Simulation summary

Task: estimate the PBE result for O8 Ti3 Zr1 (C222) (+1.2% shear strain between [100] and [010]) (remark: doubtful: the cells may differ in a second way, such as a distortion that only some of them made, so their differences needn't come from the stated change).
Answer: directional harmonic mean hole mass ⟨1/m$_{h}$*⟩⁻¹ 2.608 m₀, E$_{strain}$ 0.128 meV atom⁻¹ and tangential stress 0.406 GPa

Task: estimate the revPBE result for Pb1 S1 Sn1 Te1 (R3m) (+2.4% biaxial strain in the (11-20) plane).
Answer: E$_{strain}$ 5.229 meV atom⁻¹ and average in-plane stress (tensile positive) 1.058 GPa

Task: estimate the PBE result for C1 Cr1 N1 Ti1 (Pmmm) (+4.5% shear strain between [010] and [001]).
Answer: near-Fermi-level density of states (DOS, window half-width ≈ 0.4 eV) 0.214 states/eV per atom, highest spin magnetic moment among all atomic sites 2.242 μ_B, E$_{strain}$ 10.82 meV atom⁻¹ and tangential stress 8.159 GPa

Q: What does r²SCAN give for C1 N1 Ta2 W2 (P2/m) (+1.5% uniaxial strain along [100])?
A: The near-Fermi-level density of states (DOS, window half-width ≈ 0.2 eV) is 0.433 states/eV per atom, the E$_{strain}$ is 2.069 meV atom⁻¹ and the uniaxial stress σ (positive in tension) is 3.869 GPa.

Q: What does PBE give for berlinite AlPO$_{4}$ (+1% biaxial strain in the (0001) plane)?
A: The electron effective mass m* is 0.52 m₀.

Task: estimate the PBEsol result for Mo6 Ni1 Te8 (R$\bar{3}$).
Answer: volume per atom 23 Å³/atom

Q: What does TPSS give for cubic GaN?
A: The volume per atom is 12 Å³/atom.
In the lab, GaN (P63mc) shows a volume of 11.52 Å³/atom (diffraction).

Q: What does AM05 give for rock-salt ScN (Fm$\bar{3}$m) (+1% uniaxial strain along [001])?
A: The E$_{strain}$ is 1.227 meV atom⁻¹ and the uniaxial stress σ (positive in tension) is 3.541 GPa.